Simulation summary

Calculations on Sr₂Ca₂AsBiO (space group I4mm) ((110) in-plane biaxial strain of +1.5%) with HSE06 yield an onset of the high-absorption region (α ≥ 10/μm) of 2.576 eV, a reflectance (589 nm) of 27.30 %, a n at 589 nm of 3.173, a n at 193 nm of 1.343 and an extinction coefficient at 193 nm of 1.866. With GGA-PBEsol, we obtain for Sr₄Zr₃O₁₀ (space group I4/mmm) (ε_[110] = -1%, uniaxial) a computed direct gap Eg,dir of 3.406 eV. As measured, ZrO2 (phase not stated) has a formation enthalpy of -260 kcal/mol. With HSE06, we obtain for anatase-type zirconium dioxide a ΔEf of -3.58 eV/atom. With LDA, we obtain for ordered SnNBr₀.₅I₀.₅ (space group Pmm2) a computed direct gap Eg,dir of 0.699 eV. Calculations on CsNa₂Bi (space group Pmmn) (lattice fixed to that of RbNa₂Bi) with PET-MAD-S 1.6 (machine-learned potential) (remark: doubtful: it relaxed to a cell whose proportions differ from the given one's by over 8%) yield a bulk modulus K of 11 GPa. With HSE06, we obtain for indium vanadate (InVO₄) (space group I4₁/a) a computed E_gap of 3.20 eV. Calculations on Ir₂AgRu₄ (space group Imm2) (pressure: 6 GPa) with PBEsol+DMFT yield a max. long-lived d moment (PM state) of 0.191 Bohr magnetons, a largest unscreened (instantaneous) d-shell local moment of 1.594 Bohr magnetons and an effective mass enhancement of 1.150. With r²SCAN+SOC, we obtain for TaSiSe₂ (space group P6₃/mmc) a V/N of 21.3 Å3/atom. Calculations on LaSnSbO6 (space group P-31m) with GGA-PBEsol yield a ΔEf of -2.22 eV/atom. With r²SCAN, we obtain for FeGa₂ (space group Fddd) (remark: doubtful: it includes the strain energy of another functional's geometry) a ΔEf of 0.08 eV/atom. Calculations on Ag₂CoSiTe₄ (space group I-42m) (under biaxial strain of +2.4% in the (001) plane, other dimensions fixed) with vdW-DF-cx yield a N(E) within ~0.2 eV of EF of 0.531 states/eV per atom, an electron spin polarization in an energy window around EF of -68.00 % and a largest local spin magnetic moment μ_spin of 2.224 Bohr magnetons. When S (C2/c) at ambient pressure is measured, the volume is 25.31 Å³/atom (163 K, diffraction). Calculations on S (space group C2/c) (at 3 GPa) with LDA yield a V/N of 19.3 Å3/atom. Calculations on Mg₃S₂Se (space group P6₃mc) with GGA-PBEsol yield a ΔEf of -1.35 eV/atom. Calculations on CIN (space group R3m) (pressure: 2 GPa) with rVV10 yield a computed direct gap Eg,dir of 3.963 eV. With LDA+U, we obtain for LiLa2FeO6 (space group R-3) (+0.75% uniaxial strain along [0001]) (remark: not the ground state) an effective mass of electrons of 1.39 m_e. With GGA-PBEsol, we obtain for ordered Mg₀.₅Zn₀.₅Pt₃ (space group Fm-3m) ((111) in-plane biaxial strain of -1.6%) a V/N of 14.4 Å3/atom. With GGA-PBEsol, we obtain for Ca₂CoAu₃ (space group C2/m) a calculated density of 10.63 g/cm³, a mean nearest-neighbour (NN) spacing of 2.816 Å, a lattice parameter a of 9.179 Å, a lattice constant c of 5.357 Å and a mean Au-site bond distance (CN = 12) of 2.958 Å. With rVV10, we obtain for Hf₄VSSe₉ (space group P3m1) a ΔEf of -1.15 eV/atom. With r²SCAN, we obtain for Ta₃Ni (space group Pm-3n) (lattice fixed to that of Ta₃Pd) a N(E) within ~0.2 eV of EF of 0.979 states/eV per atom, an arithmetic mean of the Voigt and Reuss shear moduli of 89.46 GPa, an isotropic Young's modulus in the Voigt–Reuss–Hill (VRH) scheme of 227.8 GPa, a C11 of 347.3 GPa, a C12 of 77.43 GPa and a C44 of 67.54 GPa. With PET-MAD-S 1.6 (machine-learned potential), we obtain for NaIn₃Sb₂Te₂ (space group P-4m2) a V/N of 36.7 Å3/atom. Calculations on osmium(VIII) oxide (OsO₄) (space group I-42m) with HSE06+D3 yield a computed direct gap Eg,dir of 4.771 eV. Calculations on ordered Ta₀.₂₅Nb₀.₇₅B (space group Pm-3m) with HSE06 yield a N(E) within ~0.2 eV of EF of 0.139 states/eV per atom. With HSE06, we obtain for BaPt₂Si (space group P6₃/mmc) a ΔEf of -0.89 eV/atom. Calculations on cubic perovskite KOsO₃ with SG4 yield a bulk modulus K of 215 GPa. Calculations on layered hexagonal MgMoN₂ (shear strain of +4.5% between the [11-20] and [0001] directions) with GGA-PBEsol yield an onset of the high-absorption region (α ≥ 10/μm) of 2.131 eV, a reflectance (589 nm) of 39.97 %, a n at 589 nm of 4.397, an extinction coefficient at 589 nm of 0.413, a n at 193 nm of 2.483 and an extinction coefficient at 193 nm of 2.062. With GGA-PBEsol, we obtain for Mn₂Hg₃Se₂Te₃ (space group C2/m) a ΔEf of -0.13 eV/atom. Calculations on TiPd₂Ag₄ (space group C2/m) with PET-OMat-S (machine-learned potential) yield a V/N of 16.7 Å3/atom. With MACE-MPA-0 (machine-learned potential), we obtain for Ru₂RhNiAl₄ (space group P4mm) a ΔEf of -0.79 eV/atom. With GGA-PBEsol, we obtain for zirconium silicon sulfide (ZrSiS) (space group P4/nmm) ((110) in-plane biaxial strain of -3%) a lowest optical phonon frequency at Γ (imaginary shown as negative) of 136.2 cm^-1. With GGA-PBEsol, we obtain for SrCdW₂O₈ (space group I-4) an effective mass of electrons of 0.87 m_e. With GGA-PBEsol, we obtain for PuPd2Si2 (space group I4/mmm) a ΔEf of -0.86 eV/atom. Calculations on Ir₈Ge (space group I4/mmm) ((110) in-plane biaxial strain of +3%) with GGA-PBEsol yield a V/N of 14.5 Å3/atom.